Calculated properties

Compound & Symmetry & System & Method & Remark & Result & measured \\
\hline
AuCu$_{3}$Pd$_{2}$ & P4/mmm & - & r2SCAN & - & volume 13.6 A^3/atom & - \\
CoNi$_{3}$S$_{4}$ & P$\bar{4}$3m & - & BEEF-vdW & - & volume 17.2 A^3/atom & - \\
AgAlScZn & F$\bar{4}$3m & +1% biaxial strain in the (001) plane & HSE06 & without LO-TO splitting & highest Γ-point phonon frequency 242 cm^-1 & - \\
CsK2Ag2H5 & C2/m & on the lattice of CsK2Na2H5 & SevenNet-l3i5 (machine-learned potential) & without LO-TO splitting & highest Γ-point phonon frequency 1384 cm^-1 & - \\
NbSnTi$_{2}$ & P4/mmm & - & r2SCAN+D3(BJ)-ATM & - & computed band gap 0.00 eV & - \\
Cu$_{2}$SSe$_{3}$SiZn & Cm & -0.8% biaxial strain in the (001) plane & HSE06 & - & min. optical phonon freq. at Γ (imag. as negative) 68.43 cm^-1 & - \\
K2S & Fm-3m & +3% uniaxial strain along [111] & PBEsol & - & min. optical phonon freq. at Γ (imag. as negative) 123.7 cm^-1; κ$_{l}$,avg (300 K) 3.079 W/m·K; κ$_{lat}$ ⊥ c at 300 K 3.185 W/m·K; lattice thermal conductivity parallel to c (300 K) 2.868 W/m·K; directionally averaged lattice thermal conductivity at 300 K without isotope scattering 3.098 W/m·K & - \\
LaHfPd2 & P4/mmm & - & MACE-MPA-0 (machine-learned potential) & - & min. optical phonon freq. at Γ (imag. as negative) 44.11 cm^-1 & - \\
NbPt$_{2}$ & I4/mmm & - & r2SCAN & - & density of electronic states g(E) within roughly 0.2 eV on either side of the Fermi level 0.434 states/eV per atom; average electron speed at the Fermi level 5.063 10⁵ m/s & - \\
ordered Mg$_{0.5}$Hg$_{0.5}$S & R3m & - & PBEsol & - & single-crystal elastic constant C13 40.96 GPa; single-crystal elastic constant C33 87.12 GPa; single-crystal elastic constant C44 14.24 GPa; Poisson's ratio ν$_{H}$ in the Hill approximation 0.371; v$_{L}$ (polycrystal) 4.012 km s⁻¹; polycrystalline transverse sound velocity 1.815 km s⁻¹ & - \\
Cu$_{4}$S$_{4}$Zr & I$\bar{4}$2m & - & r2SCAN & doubtful & hole eff. mass (directional harmonic avg.) 1.558 m₀ & - \\
ZrSn2S3Se3 & P3m1 & +1% biaxial strain in the (0001) plane & r2SCAN+D3(BJ) & - & min. optical phonon freq. at Γ (imag. as negative) 19.98 cm^-1 & - \\
P$_{3}$Y$_{2}$Zr & I4/mmm & +1% biaxial strain in the (001) plane & r2SCAN & - & volume 21.6 A^3/atom & - \\
Lu$_{2}$S$_{4}$Sc & Cm & - & SevenNet-l3i5 (machine-learned potential) & - & isotropic shear modulus μ (Hill approximation) 32.16 GPa; Hill-averaged Young's modulus 81.83 GPa; highest zone-center phonon frequency of the computed cell 332.1 cm^-1; alloy formation enthalpy from the C2/m parent compounds Sc$_{3}$S$_{4}$ and Lu$_{3}$S$_{4}$ -0.187 meV per atom; Poisson's ratio ν$_{H}$ in the Hill approximation 0.272; v$_{L}$ (polycrystal) 4.280 km s⁻¹ & - \\
Co$_{2}$Si$_{2}$Y & I4/mmm & - & r2SCAN & - & volume 14.4 A^3/atom & - \\
CaCd2Sb2 & P-3m1 & at 6 GPa & PBEsol & - & volume 25.1 A^3/atom & CaCd2Sb2 (P-3m1) at ambient pressure: volume 28.44 Å³/atom (diffraction) \\
CN$_{5}$Zr$_{6}$ & R32 & - & r2SCAN+rVV10 & - & density of electronic states g(E) within roughly 0.4 eV on either side of the Fermi level 0.564 states/eV per atom & - \\
Cs$_{2}$F$_{6}$Hf & P$\bar{3}$m1 & - & revPBE0+SOC & - & computed minimum direct energy gap 10.02 eV & - \\
S$_{2}$TaTe$_{2}$W & P3m1 & - & rVV10 & - & incompressibility 46 GPa & - \\
Ga$_{2}$MgTi & P4/mmm & on the lattice of MgZrGa2 & MS2 & - & computed band gap 0.00 eV & - \\
Co$_{2}$CuTi$_{3}$ & P4/mmm & +1.5% biaxial strain in the (001) plane & PBEsol & - & volume 13.2 A^3/atom & - \\
O$_{8}$ScV$_{2}$Y & I$\bar{4}$ & - & LDA+U & - & average electron effective mass 2.17 m₀ & - \\
CaWO4 & I41/a & +2.25% shear strain between [110] and [001] & HSE06+BSE & - & binding energy E$_{b}$ of the lowest-energy direct exciton 1.495 eV; first bright exciton energy E$_{X}$ 4.651 eV; refractive index at 589 nm including excitonic effects 2.018 & unstrained CaWO4 (tetragonal, I41/a): refractive index 1.9263 (at 589 nm, 302 K) \\
BiIn$_{3}$Pt & Cm & - & SG4 & - & computed band gap 0.00 eV & - \\
VAg & P4/nmm & - & PET-OMat-S (machine-learned potential) & - & ΔE$_{f}$ 0.23 eV/atom & - \\
AgCsF$_{6}$Hf & P312 & +6.75% shear strain between [1-100] and [11-20] & PBEsol & without LO-TO splitting & highest Γ-point phonon frequency 566 cm^-1 & - \\
B$_{2}$Co$_{2}$La & I4/mmm & -3% biaxial strain in the (001) plane, other dimensions held & MACE-MPA-0 (machine-learned potential) & without LO-TO splitting & highest Γ-point phonon frequency 583 cm^-1 & - \\
Si & Ia-3 & at 4 GPa & PBEsol & - & v$_{L}$ (polycrystal) 8.415 km s⁻¹; polycrystalline transverse sound velocity 4.817 km s⁻¹; Debye temperature derived from elastic moduli 616.9 K & Si (Fd-3m) at ambient pressure: longitudinal speed of sound 8.43 km/s (approximate, anisotropic), transverse speed of sound 5.35 km/s (298 K, isotropic average from elastic moduli); Si (Ia-3) at ambient pressure: Debye temperature 517 K (polycrystal, calorimetric, low-temperature heat capacity) \\
As$_{2}$CdSn & P$\bar{4}$m2 & +2.4% biaxial strain in the (001) plane, other dimensions held & r2SCAN & - & mean NN distance 2.680 Å; shortest Sn–neighbor distance in the first coordination shell 2.689 Å; d$_{max}$ from Sn to its first coordination shell 2.689 Å & - \\
Nb$_{2}$Ta & C2/m & +0.5% uniaxial strain along [100] & MACE-MPA-0 (machine-learned potential) & - & volume 18.3 A^3/atom & - \\
AlCZr$_{2}$ MAX phase & P6$_{3}$/mmc & - & HSE06 & - & volume 17.2 A^3/atom & - \\
Ge$_{3}$Pb$_{3}$S$_{2}$Se$_{2}$Te$_{2}$ & Cm & - & GW (G0W0@r2SCAN) & - & computed minimum direct energy gap 0.979 eV & - \\